First-principles data

S$_{2}$ThY in P4/mmm, No. 123 by r2SCAN → volume 22.4 Å³/atom
Cl$_{2}$O$_{6}$Se$_{2}$Sr$_{3}$ in C2, No. 5 by r2SCAN → volume 18.8 Å³/atom
Ba2N in P-3m1 by r2SCAN → volume 35.5 Å³/atom; vs measured: Ba2N (R-3m): volume = 35.03 Å³/atom (293 K, diffraction)
BaHSn in Cmcm, No. 63 by r2SCAN → volume 27.4 Å³/atom
NbMoIrPt in Pmm2 by LDA → volume 14.9 Å³/atom
BiPtTh in F-43m, No. 216 by PBE → volume 27.9 Å³/atom
C$_{2}$HfTa in P4/mmm, No. 123 by r2SCAN → volume 11.7 Å³/atom
GeSc$_{2}$Te in P-6m2, No. 187 by r2SCAN+rVV10 → volume 23.7 Å³/atom
AlN$_{2}$P in Cc, No. 9 by HSE06 → volume 12.9 Å³/atom
WO3 in Cc by r2SCAN → volume 16.9 Å³/atom; vs measured: WO3 (P21/c): volume = 13.22 Å³/atom (diffraction)
OTeTh in P4/nmm, No. 129 by rev-vdW-DF2 → volume 21.6 Å³/atom; vs measured: volume = 21.27 Å³/atom (100 K, diffraction)
Al$_{8}$C$_{3}$N$_{4}$ in R-3m, No. 166 by r2SCAN+rVV10 → volume 11.0 Å³/atom; vs measured: volume = 10.93 Å³/atom (diffraction)
BiDy$_{3}$Ge$_{3}$S$_{12}$ in R3c, No. 161 by r2SCAN → volume 22.0 Å³/atom
BiSbF6 in Pm by r2SCAN → volume 15.4 Å³/atom
F$_{4}$O$_{4}$Zr$_{3}$ in P-43m, No. 215 by r2SCAN → volume 11.6 Å³/atom
AuCl$_{4}$Tl in C2/m, No. 12 by r2SCAN+rVV10 → volume 27.7 Å³/atom; vs measured: AuCl4Tl (C2/c): volume = 28.26 Å³/atom (diffraction)
KLaF4 in P-6 by r2SCAN → volume 15.5 Å³/atom
CaF$_{6}$Li$_{2}$Pb in Fm-3m, No. 225 by HSE06 → volume 11.1 Å³/atom
CaCdMg in Imma, No. 74 by PBEsol → volume 25.4 Å³/atom
Ge$_{2}$O$_{6}$Ti in P-31m, No. 162, spin-unpolarized by r2SCAN+rVV10 → volume 9.5 Å³/atom
B$_{6}$Li$_{4}$O$_{12}$Ti$_{11}$ in P31m, No. 157 by r2SCAN → volume 9.0 Å³/atom
Cl$_{3}$Li$_{6}$P in P3m1, No. 156 by r2SCAN → volume 18.8 Å³/atom
BaLaOs2N4 in P4/mmm by PBEsol → volume 14.9 Å³/atom
TaO(PO4) in P41 by r2SCAN → volume 12.8 Å³/atom; vs measured: TaO(PO4) (P21/c): volume = 14.08 Å³/atom (diffraction)